DFT results

- cesium scandium zirconium telluride (CsSc6Zr3Te12) [P-62m, hexagonal]: r²SCAN+rVV10 bulk modulus 28 GPa
- Hf4Sb4Si8Te4TlZr4 [Cmmm, orthorhombic]: r²SCAN+rVV10 bulk modulus 62 GPa
- Ta4Zn [P21/m]: r2SCAN bulk modulus 179 GPa
- Bi7Cs3O9Te3 [P6_3cm, hexagonal]: r2SCAN bulk modulus 12 GPa
- Ti-Ru compound TiRu3 [Pm-3m, cubic]: r2SCAN bulk modulus 268 GPa
- WMoO6 [P21/m]: r²SCAN+U bulk modulus 51 GPa
- Sc-Pt-Al compound ScPt4Al [I4/mmm, tetragonal]: r2SCAN bulk modulus 211 GPa
- W-Pt-Ag compound WPtAg [P4/nmm, tetragonal]: r2SCAN bulk modulus 198 GPa
- Ca-Y-Sc-Mg compound Ca3Y3ScMg22 [R3m, rhombohedral]: r2SCAN bulk modulus 38 GPa
- cesium rubidium lithium telluride (Cs2RbLi2Te2) [P4/nmm, tetragonal]: r²SCAN+rVV10 bulk modulus 10 GPa
- MgV2O6·2H2O [C2/m, monoclinic]: r²SCAN+rVV10 bulk modulus 57 GPa
- PtZr8P4Se8 [R-3m]: r2SCAN bulk modulus 77 GPa
- titanium tantalum chromium carbide (TiTaCr2C3) [Cm, monoclinic]: PBEsol bulk modulus 250 GPa
- nickel manganese oxide (Ni5MnO6) [P-3m1, trigonal]: r²SCAN+U bulk modulus 203 GPa
- scandium hafnium nitride (Sc2Hf3N6) [C2/m, monoclinic]: r2SCAN bulk modulus 202 GPa
- Lu-Ti-Ni-Pd compound LuTi2Ni4Pd5 [P4/mmm, tetragonal]: r2SCAN bulk modulus 179 GPa
- CsN16Si8Ta3W [P-6m2, hexagonal]: r2SCAN bulk modulus 96 GPa
- magnesium zinc oxide (Mg2ZnO3) [C2/m, monoclinic]: r²SCAN+rVV10 bulk modulus 178 GPa
- iron ruthenium silicide (FeRuSi2) [P2_1, monoclinic]: r2SCAN bulk modulus 202 GPa
- Pt-Ga-Sn compound PtGaSn [F-43m, cubic]: r2SCAN bulk modulus 118 GPa
- ZnSc4Ga2SnS12 [P21]: r2SCAN bulk modulus 35 GPa
- lithium nickel oxide (Li2Ni4O5) [P-3m1, trigonal]: r²SCAN+U+rVV10 bulk modulus 173 GPa
- copper scandium oxide (CuSc3O6) [Ibca, orthorhombic]: r2SCAN bulk modulus 171 GPa
- paraelectric ISSb: r²SCAN+rVV10 bulk modulus 21 GPa
- Nb2Ni14Ta2TeTi [I4mm, tetragonal]: r2SCAN bulk modulus 188 GPa
- barium titanium fluoride (BaTiF6) [R-3m, rhombohedral]: r2SCAN bulk modulus 59 GPa
- Sb2Te3 [Pmma]: r²SCAN+D4 bulk modulus 29 GPa; vs observed: Sb2Te3 (alpha, rhombohedral, R-3m): bulk modulus 36.1 GPa (powder, equation of state from earlier experiments)
- ruthenium zinc silicide (Ru4ZnSi3) [P4/mmm, tetragonal]: r2SCAN bulk modulus 264 GPa
- C6Ge4Hf12InTl [P-6, hexagonal]: r2SCAN bulk modulus 153 GPa
- calcium gallium oxide (CaGa2O4) [P2_1/m, monoclinic]: r2SCAN bulk modulus 151 GPa
- lithium aluminum telluride (Li5AlTe4) [P2_1/m, monoclinic]: r2SCAN bulk modulus 22 GPa
- cubic AgCl6Cs2In: r²SCAN+rVV10 bulk modulus 34 GPa